* half-Heusler NbIrGe (space group F-43m), -1.5% uniaxial strain along [111]: PET-OMat-S (machine-learned potential) volume 18.2 Å3/atom; vs experimental value: unstrained NbIrGe (Pnma): volume 15.52 Å³/atom (diffraction)
* monoclinic C<sub>2</sub>F<sub>6</sub>S (space group P2<sub>1</sub>/m, #11), pressure: 3 GPa: HSE06+D3(BJ) calculated VBM–CBM gap 6.84 eV
* Mg2ZnC3N6 (space group C2/m): r2SCAN meta-GGA volume 10.8 Å3/atom
* rhombohedral InAl<sub>4</sub>AsSb<sub>4</sub> (space group R3m, #160), uniaxial [11-20] strain of +1.5%, laterally clamped: DFT (PBEsol) lowest optical phonon frequency at Γ (imaginary shown as negative) 30.02 cm^-1
* η-AuSn<sub>4</sub> (space group Ccce, #68), +3% uniaxial deformation along [100]: HSE06 hybrid DFT calculated VBM–CBM gap 0.00 eV
* orthorhombic YScInN<sub>3</sub> (space group Imm2, #44): DFT (PBEsol) volume 12.7 Å3/atom
* orthorhombic Cs<sub>4</sub>Au<sub>2</sub>BiSb (space group Amm2, #38): HSE06 hybrid DFT isotropic aggregate V<sub>S</sub> 0.857 km/s, Debye temperature (elastic) 81.06 K
* Ba2CdB2O6 (space group C2/m): DFT-LDA volume 12.9 Å3/atom
* tetragonal PtNi<sub>2</sub>Ga (space group P4/mmm, #123): LAK net magnetization 0.27 μB/atom
* cubic CaLiScIn (space group F-43m, #216), keeping the CaMgScIn lattice: optB88-vdW lowest optical phonon frequency at Γ (imaginary shown as negative) 124.7 cm^-1
* rhombohedral Mg<sub>2</sub>Pd<sub>3</sub>As (space group R-3m, #166): rev-vdW-DF2 ΔE<sub>f</sub> -0.55 eV/atom
* bismuthinite (bismuth sulfide): r2SCAN+D3(BJ) lowest optical phonon frequency at Γ (imaginary shown as negative) 18.73 cm^-1
* trigonal barium disilicide, under biaxial strain of +1.5% in the (0001) plane, other dimensions fixed: HSE06 hybrid DFT calculated VBM–CBM gap 0.00 eV; vs experimental value: unstrained BaSi2 (Pnma): band gap 1.24 eV (diffuse reflectance)
* rhombohedral Ca<sub>2</sub>Rh<sub>3</sub>Li (space group R-3m, #166): r2SCAN+D3(BJ) volume 17.4 Å3/atom
* KSr2O6I (space group R-3), -0.75% biaxial strain in the (11-20) plane: DFT-LDA (remark: doubtful: the cells may differ in a second way, such as a distortion that only some of them made, so their differences needn't come from the stated change) calculated VBM–CBM gap 2.04 eV
* MgHfNiZn (space group F-43m), on the lattice of MgHfPtZn: DFT (PBEsol) (remark: without LO-TO splitting) highest optical phonon frequency at Γ 254 cm^-1
* triclinic ZnAl<sub>2</sub>SeTe<sub>3</sub> (space group P1, #1), -0.75% uniaxial deformation along [001]: RS-DDH calculated VBM–CBM gap 2.54 eV
* CuCNSe (space group P63mc), on the lattice of CuCNS: DFT (PBEsol) average nearest-neighbour interatomic distance 1.482 Å, avg. 1NN shell distance (Se site) 1.788 Å
* tetragonal BaCdIn<sub>3</sub> (space group I-4m2, #119), -2% uniaxial deformation along [100]: HISS electronic density of states near the Fermi level (within about 0.2 eV) 0.232 states/eV per atom, strain energy per atom 2.642 meV/atom, applied uniaxial stress (σ > 0 for tension) -1.429 GPa
* tetragonal HfMoGa (space group I4mm, #107): HSE06 hybrid DFT electronic density of states near the Fermi level (within about 0.2 eV) 0.698 states/eV per atom, ⟨v<sub>F</sub>⟩ 2.904 10⁵ m/s, G<sub>H</sub> 76.37 GPa, E<sub>Hill</sub> 198.1 GPa, C<sub>11</sub> 257.2 GPa, C<sub>12</sub> 134.6 GPa
* monoclinic Al<sub>4</sub>AsSbBi<sub>2</sub> (space group P2/m, #10), pressure: 1 GPa: HSE06 hybrid DFT volume 22.8 Å3/atom
* cubic HfNbCr<sub>4</sub> (space group F-43m, #216), biaxially strained by +3% in the (110) plane: MACE-MPA-0 (machine-learned potential) (remark: without LO-TO splitting) highest optical phonon frequency at Γ 284 cm^-1
* tetragonal Ba<sub>2</sub>InO<sub>4</sub> (space group I4/mmm, #139): HSEsol volume 16.3 Å3/atom
* orthorhombic Fe<sub>2</sub>Pt (space group Cmmm, #65): HSE06 hybrid DFT net magnetization 2.26 μB/atom
* trigonal KNaAu<sub>2</sub>Te<sub>2</sub> (space group P-3m1, #164): DFT (PBEsol) ΔE<sub>f</sub> -0.56 eV/atom
* trigonal B<sub>5</sub>AlAs<sub>2</sub>Sb<sub>4</sub> (space group P3m1, #156): MACE-MPA-0 (machine-learned potential) ΔE<sub>f</sub> 0.28 eV/atom
* trigonal CuIn<sub>2</sub>SnBi (space group P3m1, #156): MACE-MPA-0 (machine-learned potential) volume 26.6 Å3/atom
* rhombohedral KTlPb<sub>2</sub>Br<sub>6</sub> (space group R3, #146): DFT-LDA volume 35.2 Å3/atom
* tetragonal NbMnRu<sub>2</sub> (space group P4/mmm, #123): MACE-MPA-0 (machine-learned potential) bulk modulus B<sub>0</sub> 240 GPa
* Hf2GaC (space group R-3m), -0.75% uniaxial strain along [11-20]: HISS electronic density of states near the Fermi level (within about 0.2 eV) 0.218 states/eV per atom, ⟨v<sub>F</sub>⟩ 6.900 10⁵ m/s, strain energy per atom 0.801 meV/atom, applied uniaxial stress (σ > 0 for tension) -2.117 GPa
* Cs2KAlCl6 (space group Fm-3m): DFT (PBEsol) (remark: without LO-TO splitting) highest optical phonon frequency at Γ 346 cm^-1
* chalcopyrite CdGeP2 (space group I-42d), +1% biaxial strain in the (001) plane, other dimensions held: HSE06 hybrid DFT lowest optical phonon frequency at Γ (imaginary shown as negative) 68.09 cm^-1